DFT results

compound; symmetry; system; functional; result; observed
TiGeAs; P4/nmm; spin-orbit: if heavy; r2SCAN meta-GGA; "electrical resistivity due to phonon scattering at 300 K in the direction of highest conductivity (r²SCAN plus any spin-orbit coupling correction) 17.20 micro-ohm cm; maximum-to-minimum directional resistivity ratio from r2SCAN with any spin-orbit coupling correction 6.23; phonon contribution to the resistivity at 77 K from Ziman's formula with the r2SCAN functional and any spin-orbit coupling (SOC) correction 3.14 micro-ohm cm; phonon-limited TCR at 300 K (r2SCAN, including any SOC correction) 0.374 % per K; Drude relaxation time at 300 K (r2SCAN, with any spin-orbit correction) 9.2 fs; unscreened plasma frequency (r2SCAN, spin-orbit corrected where applicable) 4.71 eV"; -
MgAg3; R-3m; spin-orbit: if heavy; r2SCAN meta-GGA; "electrical resistivity due to phonon scattering at 300 K in the direction of highest conductivity (r²SCAN plus any spin-orbit coupling correction) 3.51 micro-ohm cm; maximum-to-minimum directional resistivity ratio from r2SCAN with any spin-orbit coupling correction 1.14; phonon contribution to the resistivity at 77 K from Ziman's formula with the r2SCAN functional and any spin-orbit coupling (SOC) correction 0.72 micro-ohm cm; phonon-limited TCR at 300 K (r2SCAN, including any SOC correction) 0.352 % per K; Drude transport lifetime τtr at T = 300 K 20.5 fs; Drude plasma frequency calculated with r2SCAN 7.92 eV"; -
ReB2-type ruthenium diboride; -; spin-orbit: if heavy; r2SCAN meta-GGA; "electrical resistivity due to phonon scattering at 300 K in the direction of highest conductivity (r²SCAN plus any spin-orbit coupling correction) 16.03 micro-ohm cm; maximum-to-minimum directional resistivity ratio from r2SCAN with any spin-orbit coupling correction 5.88; phonon contribution to the resistivity at 77 K from Ziman's formula with the r2SCAN functional and any spin-orbit coupling (SOC) correction 3.22 micro-ohm cm; phonon-limited TCR at 300 K (r2SCAN, including any SOC correction) 0.429 % per K; Drude relaxation time at 300 K (r2SCAN, with any spin-orbit correction) 10.0 fs; unscreened plasma frequency (r2SCAN, spin-orbit corrected where applicable) 3.70 eV"; -
dicalcium nitride; R-3m; spin-orbit: if heavy; r2SCAN meta-GGA; "electrical resistivity due to phonon scattering at 300 K in the direction of highest conductivity (r²SCAN plus any spin-orbit coupling correction) 6.65 micro-ohm cm; maximum-to-minimum directional resistivity ratio from r2SCAN with any spin-orbit coupling correction 21.10; phonon contribution to the resistivity at 77 K from Ziman's formula with the r2SCAN functional and any spin-orbit coupling (SOC) correction 0.86 micro-ohm cm; phonon-limited TCR at 300 K (r2SCAN, including any SOC correction) 0.411 % per K; Drude transport lifetime τtr at T = 300 K 63.1 fs; Drude plasma frequency calculated with r2SCAN 2.82 eV"; plasma energy = 2.78 eV (Drude-Lorentz fit to reflectivity)
MgNi6As4; P-6m2; -; r2SCAN meta-GGA; electrical resistivity due to phonon scattering at 300 K in the direction of highest conductivity (r²SCAN plus any spin-orbit coupling correction) 24.02 micro-ohm cm; -
Nb2Zn3Ga3; Fmmm; spin-orbit: if heavy; r2SCAN meta-GGA; "electrical resistivity due to phonon scattering at 300 K in the direction of highest conductivity (r²SCAN plus any spin-orbit coupling correction) 12.08 micro-ohm cm; maximum-to-minimum directional resistivity ratio from r2SCAN with any spin-orbit coupling correction 1.09; phonon contribution to the resistivity at 77 K from Ziman's formula with the r2SCAN functional and any spin-orbit coupling (SOC) correction 1.81 micro-ohm cm; phonon-limited TCR at 300 K (r2SCAN, including any SOC correction) 0.366 % per K; Drude relaxation time at 300 K (r2SCAN, with any spin-orbit correction) 14.8 fs; unscreened plasma frequency (r2SCAN, spin-orbit corrected where applicable) 5.10 eV"; -
Zr5Ge3; P63/mcm; spin-orbit: if heavy; r2SCAN meta-GGA; "electrical resistivity due to phonon scattering at 300 K in the direction of highest conductivity (r²SCAN plus any spin-orbit coupling correction) 26.53 micro-ohm cm; maximum-to-minimum directional resistivity ratio from r2SCAN with any spin-orbit coupling correction 2.28; phonon contribution to the resistivity at 77 K from Ziman's formula with the r2SCAN functional and any spin-orbit coupling (SOC) correction 6.23 micro-ohm cm; phonon-limited TCR at 300 K (r2SCAN, including any SOC correction) 0.365 % per K; Drude relaxation time at 300 K (r2SCAN, with any spin-orbit correction) 14.9 fs; unscreened plasma frequency (r2SCAN, spin-orbit corrected where applicable) 2.79 eV"; -
ScTiN2; P4/mmm; spin-orbit: if heavy; r2SCAN meta-GGA; "electrical resistivity due to phonon scattering at 300 K in the direction of highest conductivity (r²SCAN plus any spin-orbit coupling correction) 14.28 micro-ohm cm; maximum-to-minimum directional resistivity ratio from r2SCAN with any spin-orbit coupling correction 1.52; phonon contribution to the resistivity at 77 K from Ziman's formula with the r2SCAN functional and any spin-orbit coupling (SOC) correction 1.48 micro-ohm cm; phonon-limited TCR at 300 K (r2SCAN, including any SOC correction) 0.438 % per K; Drude relaxation time at 300 K (r2SCAN, with any spin-orbit correction) 7.6 fs; unscreened plasma frequency (r2SCAN, spin-orbit corrected where applicable) 5.90 eV"; -
YB2C2; P4/mbm; spin-orbit: if heavy; r2SCAN meta-GGA; "electrical resistivity due to phonon scattering at 300 K in the direction of highest conductivity (r²SCAN plus any spin-orbit coupling correction) 16.71 micro-ohm cm; maximum-to-minimum directional resistivity ratio from r2SCAN with any spin-orbit coupling correction 1.03; resistivity due to phonon scattering at 77 K, calculated with Ziman's formula 1.11 micro-ohm cm; phonon-limited TCR at 300 K (r2SCAN, including any SOC correction) 0.481 % per K; Drude relaxation time at 300 K (r2SCAN, with any spin-orbit correction) 10.6 fs; unscreened plasma frequency (r2SCAN, spin-orbit corrected where applicable) 5.22 eV"; -
Ca7YPd8; Pm-3m; spin-orbit: if heavy; r2SCAN meta-GGA; "electrical resistivity due to phonon scattering at 300 K in the direction of highest conductivity (r²SCAN plus any spin-orbit coupling correction) 8.22 micro-ohm cm; maximum-to-minimum directional resistivity ratio from r2SCAN with any spin-orbit coupling correction 1.00; phonon contribution to the resistivity at 77 K from Ziman's formula with the r2SCAN functional and any spin-orbit coupling (SOC) correction 1.80 micro-ohm cm; phonon-limited TCR at 300 K (r2SCAN, including any SOC correction) 0.343 % per K; Drude transport lifetime τtr at T = 300 K 32.2 fs; Drude plasma frequency calculated with r2SCAN 4.30 eV"; -
Sc2AsSe; P4/mmm; spin-orbit: if heavy; r2SCAN meta-GGA; "electrical resistivity due to phonon scattering at 300 K in the direction of highest conductivity (r²SCAN plus any spin-orbit coupling correction) 18.74 micro-ohm cm; maximum-to-minimum directional resistivity ratio from r2SCAN with any spin-orbit coupling correction 1.13; resistivity due to phonon scattering at 77 K, calculated with Ziman's formula 2.51 micro-ohm cm; phonon-limited TCR at 300 K (r2SCAN, including any SOC correction) 0.373 % per K; Drude relaxation time at 300 K (r2SCAN, with any spin-orbit correction) 11.1 fs; unscreened plasma frequency (r2SCAN, spin-orbit corrected where applicable) 4.67 eV"; -
Zr4BN; Imma; -; r2SCAN meta-GGA; electrical resistivity due to phonon scattering at 300 K in the direction of highest conductivity (r²SCAN plus any spin-orbit coupling correction) 27.34 micro-ohm cm; -